DFT results

NaAsSe2 (space group Pbca) by revPBE+D3 (remark: it relaxed far from the starting structure) -> calculated E_g^dir 1.03 eV; vs measured: NaAsSe2 (Pc): band gap 1.75 eV (powder, optical absorption edge)
Ge2Na2S6Zn (space group Cc), on the r2SCAN structure by G₀W₀@PBE -> calculated E_g^dir 3.90 eV; vs measured: band gap 3.25 eV
cubic BaO3Zr, on the r2SCAN structure by LC-ωPBE -> calculated E_g^dir 10.39 eV; vs measured: smallest direct gap 4.86 eV (cubic perovskite, UV-visible transmittance)
scheelite-type BaMoO4, on the r2SCAN structure by TASK -> calculated E_g^dir 4.98 eV; vs measured: optical gap 4.3 eV (scheelite, powder, solid-state synthesis at 900 C, crystallite size 154 nm, UV-Vis absorption)
CdCs2Ge3Se8 (space group P212121) by PBE0 -> calculated E_g^dir 3.33 eV; vs measured: band gap 2.49 eV (orthorhombic)
K2S (space group Fm-3m) by HSE06+D3 -> calculated E_g^dir 3.76 eV
CrF2 (space group P21/c) by PBE0 -> calculated E_g^dir 4.79 eV
brucite (H2MgO2) by PBE0 -> calculated E_g^dir 6.92 eV